DFT results

Within a calculation of effective masses (r2SCAN on HSE06+D3's structure, without spin-orbit coupling), monoclinic NbO2Cl in P21/m, no. 11 is found to have a smallest principal effective mass of holes of 2.91 mₑ, a hole effective mass in the heaviest direction of 11.13 mₑ, a splitting between the top two valence bands at the VBM of 0.00 eV, a minimum energy separation to the next conduction band for states near the CBM of 0.17 eV and a smallest energy separation to the next band among states near the valence band maximum of 0.00 eV.
Within r²SCAN, tetragonal Zr2Sc2PbO6 in I4/mmm, no. 139 is found to have a mean atomic volume of 14 Å3/atom.
Within a learned potential, quasi-harmonic to first order, on a structure that the potential relaxed and DFT didn't, orthorhombic RhTeBr in Pnma, no. 62 is found to have a coefficient of linear thermal expansion parallel to c at 300 K (machine learning force field) of 13.5 ppm/°C.
Within r²SCAN, K2TeF6 in P-3 is found to have a total magnetic moment per atom of 0.0 μB/atom.
Within r2SCAN+rVV10, trigonal Dy2CCl2 in P-3m1, no. 164 (temperature: 300) is found to have a largest principal value of the lattice thermal conductivity tensor at 300 K from r²SCAN with van der Waals interactions of 11.3 W/mK, a lattice contribution to the thermal conductivity at 300 K (directional average, single isotope per element, r2SCAN + BTE) of 8.21 W/mK, a r2SCAN BTE 4ph share of heat-carrying phonon scattering at T = 300 K of 5 % and a Λ_50 at 300 K (phonon BTE, r2SCAN) of 49.8 nm.
CsRhGe in P4/nmm was studied in r2SCAN+rVV10, where its mean atomic volume equals 27 Å3/atom.
Within HSE06, In2O2(CO3) in Pnma is found to have a total magnetic moment per atom of 0.0 μB/atom.
Within r²SCAN, o-P2O5 is found to have a max. k_t² of 9.5 %, a largest d_33 over all crystal orientations of 17.2 pC/N, a largest e_33 over all crystal orientations of 0.40 C/m², a largest transverse piezoelectric stress coefficient e31,f of a film clamped in plane of 0.36 C/m², a maximum longitudinal piezoelectric voltage coefficient of 380.6 mV m/N and a hydrostatic piezoelectric coefficient d_h of 9.7 pC/N.
Within a learned potential, which relaxed it where DFT didn't, cubic Ga4Mg3Ca in Im-3m, no. 229 is found to have a MLIP-relaxed volume of 20.44 Å3/atom, an E_form (relaxed and evaluated with an ML potential) of -0.173 eV atom⁻¹ and an energy above hull (E_hull) from relaxation with only a machine learning interatomic potential of 111 meV/atom.
hexagonal Be2ThH2 in P6/mmm, no. 191 was studied in r²SCAN, where its total magnetic moment per atom equals 0.0 μB/atom.
Within rev-vdW-DF2, Hg3TaF6 in P-31m is found to have a total magnetic moment per atom of 0.0 μB/atom.
Experiment gives Nb3Te4 (P63/m) a volume of 25.69 Å³/atom (diffraction). hexagonal Nb3Te4 in P63/m, no. 176 was studied in r²SCAN, where its mean atomic volume equals 26 Å3/atom.
Experimentally, CuCaP (hexagonal, planar Cu-P sheets, P63/mmc) has a band gap of 0.9 eV (film, optical transmission and reflection). Within HSE06, hexagonal CuCaP in P63/mmc, no. 194 is found to have a computed band gap E_g of 0.4 eV.
hexagonal ZnTi5Sb3 in P63/mcm, no. 193 was studied in r²SCAN, where its formation energy equals -0.6 eV atom⁻¹.
Within r2SCAN+rVV10, rhombohedral Y2CI2 in R-3m, no. 166 is found to have a computed minimum direct energy gap of 1.12 eV and a computed E_g (with SOC) of 0.55 eV.
rhombohedral GaCu2Sr in R-3m, no. 166 was studied in r²SCAN, where its ρ_ph(300 K) along the most conductive axis equals 9.99 μΩ cm, its electrical resistivity anisotropy ratio (max/min) equals 9.97, its phonon-limited resistivity at 77 K from the Ziman formula (r2SCAN) equals 2.92 μΩ cm, its r2SCAN relative temperature coefficient of the electron-phonon resistivity, d(ln ρ)/dT, at 300 K equals 0.35 % per K, its Drude momentum relaxation time at T = 300 K calculated with r²SCAN equals 10.0 fs and its r2SCAN plasma frequency equals 5.84 eV.
Within HSE06, trigonal AlSiSbTe in P3m1, no. 156 is found to have a computed minimum direct energy gap of 1.82 eV.
Within r²SCAN, tetragonal SnPdMg in P4/nmm, no. 129 is found to have a crystal density of 6.78 g/cm3, a decomposition energy (negative if stable) of 65 meV/atom, an energy of cohesion of 3.51 eV atom⁻¹ and a Fermi-level density of states of 0.44 per eV per atom.
cubic Bi2Ni in Fm-3m, no. 225 was studied in r2SCAN+rVV10, where its total magnetic moment per atom equals 0.0 μB/atom.
Within r2SCAN+rVV10, for the best-conducting or the mean polarisation, CuBe in Pm-3m is found to have a lowest plasmon excitation energy (polarization-averaged or polarized along the best-conducting direction) of 3.26 eV.
Within vdW-DF-cx, As2TeSe2 in R-3m is found to have a total magnetic moment per atom of 0.0 μB/atom.
As measured, CdO (Fm-3m) has a volume of 12.94 Å³/atom (diffraction). tetragonal CdO in P42/mnm, no. 136 was studied in HSE06, where its mean atomic volume equals 17 Å3/atom.
Within r²SCAN, tetragonal ZrMgS2 in P4/mmm, no. 123 is found to have a formation energy of -1.5 eV atom⁻¹.
Within r²SCAN, rhombohedral MoK2As2 in R-3, no. 148 is found to have a mean atomic volume of 28 Å3/atom.